Calculated properties

PET-OMAD-S (machine-learned potential) predicts that BaCuF4 [Cmc2_1] (uniaxial [001] strain of -3%) has an average volume per atom of 14.0 Å³ per atom. Experimentally, unstrained BaCuF4 (Cmc21) has a volume of 14.46 Å³/atom (diffraction).
PET-OMat-S (machine-learned potential) predicts that B2Fe2MnNi [Fmm2] has an average volume per atom of 9.1 Å³ per atom.
DFT (PBE) gives Mo2N5Ti2Zr [C2/m] a cell length a of 9.811 angstrom, a lattice constant b of 4.319 angstrom, a c of 6.879 angstrom, a theoretical density of 7.145 g/cm^3, a ⟨dNN⟩ of 2.086 angstrom and a β (conventional cell) of 134.3 deg.
DFT (PBEsol) gives SnSi4 [Cm] (-1.2% biaxial strain in the (001) plane) a longest Sn–X distance (X = first-shell neighbor) of 2.587 angstrom and a relative change in the (001) interplanar spacing of 0.578 %.
PET-OMAD-S (machine-learned potential) gives Cu6SbSn [Pmm2] (uniaxial [001] strain of -1.5%) a strain energy Es of 0.783 meV per atom and a uniaxial stress σ (positive in tension) of -1.128 GPa.
r2SCAN meta-GGA predicts that cubic perovskite O3PbTi (remark: doubtful) has a me* of 0.72 m_e.
PET-MAD-S 1.6 (machine-learned potential) predicts that ClH2Na2Sb [Pm] (2 GPa) has an average volume per atom of 19.0 Å³ per atom.
DFT (PBEsol) predicts that CoRu3Si8 [Pmmm] (using the CoNi3Si8 cell parameters) has a ⟨dNN⟩ of 2.272 angstrom and an average nearest-neighbor distance at the 8-coordinate Ru site of 2.356 angstrom.
DFT (PBEsol) predicts that Ba3Nb2O9Sr [P-3m1] has an average volume per atom of 15.5 Å³ per atom. Experimentally, Ba3Nb2O9Sr (P63/mmc) has a volume of 16.33 Å³/atom (diffraction).
DFT (PBE) gives MoSi4Ti2Zr [Pm] (uniaxial [001] strain of -3%, laterally clamped) a theoretical bandgap of 0.00 eV.
HSE06 hybrid DFT gives cubic MnZrF6 [Fm-3m] a largest local spin magnetic moment μ_spin of 4.312 μB.
BLYP predicts that Zr4S7Se [R3m] has a reciprocal of the direction-averaged inverse hole effective mass of 0.560 m_e.
PET-OMat-S (machine-learned potential) predicts that C40 Ge2Ta has an energy per atom referenced to the MoSi2-type structure of -60.11 meV per atom.
DFT (PBEsol) predicts that a sheet of MoS4V has a cell length a of 3.137 angstrom, a lattice constant b of 5.445 angstrom, a ⟨dNN⟩ of 2.344 angstrom, a vertical distance between the top and bottom atoms of 3.054 angstrom, a minimum distance from Mo to its nearest neighbors of 2.379 angstrom and a longest Mo–X distance (X = first-shell neighbor) of 2.384 angstrom.
DFT (PBEsol) gives AlGaP2 [P-4m2] (uniaxial [110] strain of -0.75%) a lowest zone-centre optic mode frequency (negative when imaginary) of 115.5 cm^-1.
DFT (PBEsol) gives AlIn3Se4 [I-42m] an average volume per atom of 25.6 Å³ per atom.
r2SCAN meta-GGA gives In2O3 [C2/m] (+2% biaxial strain in the (100) plane) a longest In–X distance (X = first-shell neighbor) of 2.366 angstrom and a relative change in the (100) interplanar spacing of -1.760 %.
DFT (PBEsol) predicts that In2Ti [I4/mmm] has a bulk resistivity × MFP, c direction of 28.43 10⁻¹⁶ Ω m².
DFT (PBEsol) gives Ga2InN3 [P6_3mc] an average volume per atom of 12.7 Å³ per atom.
SCAN predicts that Al2AsGa2N3 [R3m] has a near-Fermi-level density of states (DOS, window half-width ≈ 0.2 eV) of 0.149 states/eV per atom.
revPBE gives L12 FeNi3 a total magnetic moment per atom of 1.23 μ_B/atom. In experiments on FeNi3 (Pm-3m), the saturation moment per atom is 1.183 μB (magnetic induction).
r²SCAN+D3(BJ) gives Sc3B5N8 [P3m1] an E_form of -0.51 eV per atom.
DFT (PBEsol) predicts that C4ScTi3 [Cmmm] (ε_biax = +3% in the (010) plane) has a cell length a of 6.372 angstrom, a lattice constant b of 8.619 angstrom, a c of 3.176 angstrom, a theoretical density of 4.505 g/cm^3, a ⟨dNN⟩ of 2.144 angstrom and a minimum distance from Sc to its nearest neighbors of 2.202 angstrom.
DFT (PBEsol) gives As4Ga8NP3 [R3m] (ε_biax = +0.75% in the (0001) plane) a relative change in the (0001) interplanar spacing of -0.350 %.